First-principles data

wurtzite BeO (P63mc, hexagonal), uniaxial strain ∥ [1-100]: -2.4% by MS1 => volume per atom 6.8 Å^3/atom; vs expt.: unstrained BeO (P63mc): volume 6.90 Å³/atom (diffraction)
tungsten sulfide (WS2) (P-6m2, hexagonal), at 1 gigapascals by PET-OMat-S+D3(BJ) (machine-learned potential) => volume per atom 17.7 Å^3/atom; vs expt.: WS2 (R3m) at ambient pressure: volume 17.74 Å³/atom (diffraction)
Zr-Co-Al compound ZrCo2Al (Fm-3m, cubic) by r2SCAN meta-GGA => volume per atom 13.8 Å^3/atom
Pd3Se2 (R32) by DFT (PBEsol) => volume per atom 18.3 Å^3/atom
titanium molybdenum rhenium sulfide (TiMoReS6) (Cm, monoclinic), uniaxial strain ∥ [100]: +2.4% by r²SCAN+D3(BJ) => volume per atom 18.1 Å^3/atom
RhGe4 (P3121) by r2SCAN meta-GGA => volume per atom 17.5 Å^3/atom
β-Mg2V2O7, under biaxial strain of +3% in the (001) plane by HSE06 hybrid DFT => volume per atom 12.5 Å^3/atom; vs expt.: unstrained Mg2V2O7 (P-1): volume 12.13 Å³/atom (diffraction)
Ir-Ru compound IrRu6 (R-3m, rhombohedral) by SevenNet-l3i5 (machine-learned potential) => volume per atom 14.0 Å^3/atom
HgSnSTe (P21/m) by DFT (PBEsol) => volume per atom 26.0 Å^3/atom
U-Ni-Zn compound UNi4Zn (F-43m, cubic), under biaxial strain of +2.4% in the (001) plane by LDA+SOC => volume per atom 12.8 Å^3/atom
HfTiCu (P4/nmm), -0.75% biaxial strain in the (110) plane by DFT (PBEsol) => volume per atom 16.3 Å^3/atom
In3Ga2SbAs4 (Cm, monoclinic) by PET-OMAD-S (machine-learned potential) => volume per atom 27.0 Å^3/atom
BeCd3S4 (I-42m), -1% uniaxial strain along [110] by DFT (PBEsol) => volume per atom 21.4 Å^3/atom
NiCo6Ge (P-6m2), -1.5% biaxial strain in the (0001) plane by SevenNet-l3i5 (machine-learned potential) => volume per atom 11.0 Å^3/atom
Ta-Nb-Au-Zn compound TaNbAu6Zn4 (P4/mmm, tetragonal), at 5 gigapascals by PET-OMat-S (machine-learned potential) => volume per atom 16.1 Å^3/atom
Ti-Nb compound Ti2Nb5 (C2/m, monoclinic) by MACE-MPA-0 (machine-learned potential) => volume per atom 18.1 Å^3/atom
NiPtCu3 (Imm2) by DFT (PBEsol) => volume per atom 12.0 Å^3/atom
Li-Lu-Ni-Pb compound LiLuNiPb (F-43m, cubic), under biaxial strain of +1% in the (001) plane by r2SCAN meta-GGA => volume per atom 17.5 Å^3/atom
Cu2CaGeS2Se2 (C2, monoclinic) by DFT (PBEsol) => volume per atom 21.5 Å^3/atom
ordered Al0.5Ga0.5N (P3m1, trigonal), ordered, space group P3m1, 38% unlike pairs by DFT (PBEsol) => volume per atom 10.9 Å^3/atom
C4H10F4GeS2 (P21/c, monoclinic) by rVV10 => volume per atom 10.1 Å^3/atom; vs expt.: volume 10.28 Å³/atom (120 K, diffraction)
Ba-Mg-Ag-Sn compound Ba2MgAg3Sn4 (P-4m2, tetragonal) by PET-OMat-S (machine-learned potential) => volume per atom 28.0 Å^3/atom
C3H12GaN (R3m, rhombohedral), at 2 gigapascals by r²SCAN+D3(BJ) => volume per atom 8.0 Å^3/atom; vs expt.: C3H12GaN (R3m) at ambient pressure: volume 9.78 Å³/atom (150 K, diffraction)
manganese ruthenium gold antimonide (Mn2RuAuSb2) (P-4m2, tetragonal) by rMS-RPBEl => volume per atom 20.1 Å^3/atom